Computed values

In the lab, unstrained C6H2Cl2O4 (P21/c) shows a volume of 12.31 Å³/atom (100 K, diffraction). At the r2SCAN+D3(BJ) level, monoclinic C6H2Cl2O4 (space group P21/c) (-2% equibiaxial strain in (001)) shows a cell volume per atom of 12.0 Å³ per atom. At the vdW-DF-cx level, tetragonal In4GaN4As (space group I-4m2) shows a calculated bandgap of 0.00 eV. In experiments on unstrained CdO (Fm-3m), the optical gap is 2.1 eV (mostly optical gaps, may exceed electronic gap). At the optB88-vdW level, cubic cadmium oxide (space group Fm-3m) ((001)-plane biaxial strain: +1.6%, cell clamped out of plane) shows a calculated bandgap of 0.00 eV. At the PET-OMat-S (machine-learned potential) level, tetragonal Hf8NiCo3 (space group P4/mmm) shows a formation energy from the elements of -0.26 eV/atom. At the PBEsol level, monoclinic Pb8S5SeTe2 (space group P2/m) (uniaxial strain ε = +3% along [001]) shows a calculated bandgap of 0.00 eV. According to r2SCAN, tetragonal Ca2IrZnC (space group P4/mmm) (external pressure of 15 GPa) has a cell volume per atom of 17.1 Å³ per atom. At the MEAM (force field) level, TiCo8 (space group I4/mmm) (-2.4% uniaxial strain along [001]) shows a cell volume per atom of 11.3 Å³ per atom. In the lab, Si0.8C0.2 (alloy, amorphous) shows a band gap of 2.0 eV (film, plasma-deposited from SiH4 and C2H4). At the LDA level, orthorhombic CSi4 (space group Imm2) (+4.5% equibiaxial strain in (001)) shows a calculated bandgap of 0.00 eV. According to r2SCAN, orthorhombic TiTaPt2AlCu3 (space group Pmm2) ((001)-plane biaxial strain: -3%, cell clamped out of plane) has a mean nearest-neighbor separation of 2.559 Å, a d_min(Al–first shell) of 2.534 Å and a maximum first-shell bond length around aluminum of 2.747 Å. According to MS-PBEl, rhombohedral ZrNb3Os (space group R3m) (remark: doubtful: it includes the strain energy of another functional's geometry) has a formation energy from the elements of -0.16 eV/atom. According to r2SCAN, orthorhombic MnFeCo2As2 (space group Pmc21) has a density of states N(E) averaged over approximately EF ± 0.4 eV of 0.559 states/eV per atom, a spin polarization near EF of -12.00 % and a maximum atom-resolved spin moment of 3.493 μB. According to HSEsol, Ca5B3O9F (space group Cm) (+2.25% shear strain between [100] and [010]) has an absorption edge at α = 10 μm⁻¹ of 7.741 eV, an optical reflectance for 589 nm light of 5.994 %, a RI at 589 nm of 1.648, a 589 nm extinction coefficient of 0.000, a RI at 193 nm of 1.879 and a 193 nm extinction coefficient of 0.003. At the HSE06 level, cubic PbZrSe3 (space group Pm-3m) shows a cell volume per atom of 28.0 Å³ per atom. According to HSE06@PBE, monoclinic ZnAl2SnN4 (space group Pm) ((001)-plane biaxial strain: +2%, cell clamped out of plane) has a calculated min. direct gap of 2.021 eV. Experimentally, unstrained ScVO4 (I41/amd) has an optical gap of 3.49 eV (77 K, lowest band of the luminescence excitation spectrum). At the r2SCANh level, zircon-type scandium vanadate (space group I41/amd) (under uniaxial strain of -3.6% in the [001] direction, other dimensions fixed) shows a calculated min. direct gap of 4.092 eV and a 50th-percentile optical transition energy of 8.093 eV. At the HSE06 level, LaMnGe (space group Pmmn) (spins up-up-down-down) shows a magnetization M of 0.14 μB/atom.